Calculated properties

chalcopyrite MgSiP2 (I-42d), at 1.5 GPa by r2SCAN => mean atomic volume 20 A^3/atom; vs lab value: MgSiP2 (I-42d) at ambient pressure: volume = 20.65 Å³/atom (diffraction)
W$_2$InNaO$_8$ (P$\bar{3}$m1, trigonal) by PET-OMat-S (machine-learned potential) => mean atomic volume 17 A^3/atom; vs lab value: W2InNaO8 (P2/c): volume = 12.27 Å³/atom (diffraction)
AlY$_3$N (Pm$\bar{3}$m, cubic) by r2SCAN => mean atomic volume 22 A^3/atom
GaNbO4 (C2/m) by MACE-MPA-0 (machine-learned potential) => mean atomic volume 13 A^3/atom; vs lab value: GaNbO4 (C2): volume = 12.59 Å³/atom (diffraction)
ordered In$_{0.2}$Ga$_{0.8}$Bi (I$\bar{4}$m2, tetragonal) by HISS => mean atomic volume 33 A^3/atom
LaAg4In (Cmmm) by PET-OMAD-S (machine-learned potential) => mean atomic volume 21 A^3/atom
Ag$_4$LiBr$_5$ (I4/m, tetragonal) by SevenNet-l3i5 (machine-learned potential) => mean atomic volume 24 A^3/atom
Ge (Cmcm) by LDA => mean atomic volume 22 A^3/atom; vs lab value: Ge (Fd-3m): volume = 22.64 Å³/atom (298 K, diffraction)
hexagonal diamond Si (P63/mmc) by r2SCAN+rVV10 => mean atomic volume 20 A^3/atom; vs lab value: Si (Fd-3m): volume = 20.02 Å³/atom (298 K, diffraction)
TaNbTi (Imma) by PBEsol => mean atomic volume 17 A^3/atom
TaGeSi (I4mm, tetragonal) by MACE-MPA-0 (machine-learned potential) => mean atomic volume 15 A^3/atom
delafossite AlAgO$_2$ (R$\bar{3}$m, rhombohedral), at 3 GPa by vdW-DF => mean atomic volume 12 A^3/atom; vs lab value: AlAgO2 (P63/mmc) at ambient pressure: volume = 11.09 Å³/atom (diffraction)
PbSrTeO$_6$ (P312, trigonal) by PBEsol => mean atomic volume 15 A^3/atom
PbSnMg$_6$NF (F$\bar{4}$3m, cubic) by r2SCAN => mean atomic volume 18 A^3/atom
Zn4S3Se (Pmn21) by Stillinger-Weber (force field) => mean atomic volume 21 A^3/atom
AlMoB MAB phase by r2SCAN+SOC => mean atomic volume 12 A^3/atom; vs lab value: volume = 11.61 Å³/atom (diffraction)
Pb$_3$BaSe$_4$ (Cmmm, orthorhombic) by PET-OMAD-S (machine-learned potential) => mean atomic volume 30 A^3/atom
rock-salt ZrC (Fm$\bar{3}$m, cubic), +1.5% isotropic strain within the (110) plane by LDA => mean atomic volume 13 A^3/atom; vs lab value: unstrained ZrC (Fm-3m): volume = 12.98 Å³/atom (298 K, diffraction)
Na2InBiI6 (R3) by PBEsol => mean atomic volume 40 A^3/atom
In$_3$Al$_4$P$_4$Bi$_3$ (R3m, rhombohedral) by PET-OMat-S (machine-learned potential) => mean atomic volume 27 A^3/atom
Mo3Ru (P2/m) by PET-OMat-S (machine-learned potential) => mean atomic volume 15 A^3/atom
Sn$_2$Ag (C2/m, monoclinic) by PET-MAD-S 1.6 (machine-learned potential) => mean atomic volume 23 A^3/atom
Nb$_2$Ba$_2$O$_7$ (C2/m, monoclinic), at 12 GPa by LDA => mean atomic volume 13 A^3/atom
SeAs2O6F2 (P-3) by HSE06+D3 => mean atomic volume 14 A^3/atom
SnGe$_2$O$_6$ (Ima2, orthorhombic) by rigid-ion Morse (force field) (remark: doubtful: it relaxed to a cell whose proportions differ from the given one's by over 8%) => mean atomic volume 15 A^3/atom
Cu$_3$Mg$_3$S$_4$Te$_2$ (P3m1, trigonal) by MS0 => mean atomic volume 22 A^3/atom
BaCaCu2P2 (P-3m1) by r2SCAN => mean atomic volume 21 A^3/atom
SbAuNiSn (P3m1) by HSE06 => mean atomic volume 20 A^3/atom
Ag2B2TeS2Se (C2), +3.6% biaxial strain in the (001) plane by PBEsol => mean atomic volume 19 A^3/atom
InAlNa$_2$H$_8$ (Amm2, orthorhombic) by PET-OMat-S (machine-learned potential) => mean atomic volume 15 A^3/atom
In$_3$AlZn$_2$Y$_6$ (I4mm, tetragonal) by HSE06 => mean atomic volume 25 A^3/atom
alpha-Sc by PBEsol => mean atomic volume 24 A^3/atom; vs lab value: volume = 25.00 Å³/atom (diffraction)